How well do first-principles methods describe C4H10N2O4 (P21/c)?

Formation energy: calculated: HSE06+D3(BJ) -0.647 eV/atom; rVV10 -0.66 eV/atom; r2SCAN+D3(BJ) -0.654 eV/atom | expt.: -528.4 kJ/mol for C2H5NO2, or -0.5476 eV/atom (formation enthalpy, 298.15 K, Active Thermochemical Tables evaluation)
Volume: calculated: r2SCAN+D3(BJ) 8.146 Å³/atom; rVV10 8.371 Å³/atom; HSE06+D3(BJ) 8.455 Å³/atom | expt.: 7.75 Å³/atom (323 K, diffraction)